Computed values

When MnCr2B4 [Immm] is calculated with GGA-PBEsol, the cell volume per atom is 8 Å³ per atom.
We ran SevenNet-l3i5+D3(BJ) (machine-learned potential) on C6H9GaF3NO [P21/c, no. 14] and found that its cell volume per atom is 10 Å³ per atom.
When PbSnTeSe [Pmm2] (-0.5% uniaxial strain along [100]) is calculated with HSE06, the cell volume per atom is 31 Å³ per atom.
When the cobalt gallium selenide Co2Ga2Se5 [P-3m1, no. 164] is calculated with LDA (remark: doubtful), the cell volume per atom is 19 Å³ per atom.
We ran GGA-PBEsol on SrSbS4 [P-1] (+3% biaxial strain in the (001) plane) and found that its cell volume per atom is 26 Å³ per atom.
We ran TM on intermetallic Os4Au5 [I4/mmm, no. 139] and found that its cell volume per atom is 16 Å³ per atom.
When the tungsten aluminum carbide W5Al2C3 [R-3m, no. 166] (-3% (11-20) biaxial strain) is calculated with GGA-PBEsol, the cell volume per atom is 12 Å³ per atom.
We ran MACE-MPA-0 (machine-learned potential) on the calcium indium oxide Ca7In3O2 [Cmmm, no. 65] (pressurized to 1 GPa) and found that its cell volume per atom is 24 Å³ per atom.
When TiSnPtS6 [P3m1] is calculated with rev-vdW-DF2, the cell volume per atom is 20 Å³ per atom.
When intermetallic Pd8Ni3Pt [P1, no. 1] (under uniaxial strain of +0.8% in the [100] direction) is calculated with PET-OMat-S (machine-learned potential), the cell volume per atom is 14 Å³ per atom.
When NbSbTe [P4/nmm] is calculated with GGA-PBEsol, the cell volume per atom is 23 Å³ per atom.
We ran rVV10 on ordered Ta0.5Nb0.5S2 [R3m, no. 160] and found that its cell volume per atom is 20 Å³ per atom.
When Cs3NaSe4 [Immm] is calculated with r²SCAN, the cell volume per atom is 40 Å³ per atom.
We ran GGA-PBEsol on ordered Ta0.25Nb0.75Ni2 [P3m1, no. 156] (+1% (10-10) biaxial strain) and found that its cell volume per atom is 13 Å³ per atom.
We ran SevenNet-0 (machine-learned potential) on D023 MnPd3 [I4/mmm, no. 139] (-1.5% (001) biaxial strain) and found that its cell volume per atom is 15 Å³ per atom. In experiments on unstrained MnPd3 (I4/mmm), the volume is 14.83 Å³/atom (diffraction).
When the yttrium nitride Y2N [P63mc, no. 186] is calculated with r²SCAN, the cell volume per atom is 21 Å³ per atom.
We ran GGA-PBEsol on the tungsten chromium platinum carbide WCr2PtC [P4/mmm, no. 123] and found that its cell volume per atom is 12 Å³ per atom.
We ran GGA-PBEsol on Nb2MoIrO8 [Imm2] and found that its cell volume per atom is 11 Å³ per atom.
When ordered In0.5Al0.5Bi [Cm, no. 8] is calculated with MACE-MPA-0 (machine-learned potential), the cell volume per atom is 36 Å³ per atom.
We ran GGA-PBEsol on La3Si2 [P4/mbm] and found that its cell volume per atom is 27 Å³ per atom.
We ran PET-OMAD-S (machine-learned potential) on intermetallic HfNi2Ru4Zn [Amm2, no. 38] (-2.25% (001) biaxial strain) and found that its cell volume per atom is 13 Å³ per atom.
When Ti2W2Co2NiPt [Cmmm] (+1% biaxial strain in the (001) plane) is calculated with r²SCAN, the cell volume per atom is 14 Å³ per atom.
When the manganese mercury selenide MnHg3Se4 [P-43m, no. 215] (ferromagnetically ordered) is calculated with GGA-PBEsol, the cell volume per atom is 28 Å³ per atom.
When MgPb3Se2Te2 [R3m, no. 160] is calculated with PET-OMat-S (machine-learned potential), the cell volume per atom is 30 Å³ per atom.
When Cr3C2 [Pnma] is calculated with r²SCAN, the cell volume per atom is 9 Å³ per atom. In the lab, it shows a volume of 8.98 Å³/atom (diffraction).
When Ba2Zr2N5 [P4/mmm] is calculated with GGA-PBEsol, the cell volume per atom is 17 Å³ per atom.
When LiCoN [Pmn21] is calculated with r²SCAN, the cell volume per atom is 9 Å³ per atom.
When CO2 [Pbcn, no. 60] is calculated with r2SCAN+rVV10, the cell volume per atom is 13 Å³ per atom. As measured, CO2 (Pa-3) has a volume of 14.82 Å³/atom (150 K, diffraction).
When Hg2ZnSTe2 [I-4m2, no. 119] is calculated with GGA-PBEsol, the cell volume per atom is 29 Å³ per atom.
When the niobium tungsten oxide Nb3WO6 [R3, no. 146] is calculated with GGA-PBEsol, the cell volume per atom is 11 Å³ per atom.
When RuSn8 [P-62m] is calculated with SG4, the cell volume per atom is 24 Å³ per atom.
When L12 USn3 is calculated with PBEsol+U (remark: not the ground state), the cell volume per atom is 23 Å³ per atom. As measured, USn3 (Pm-3m) has a volume of 24.75 Å³/atom (diffraction).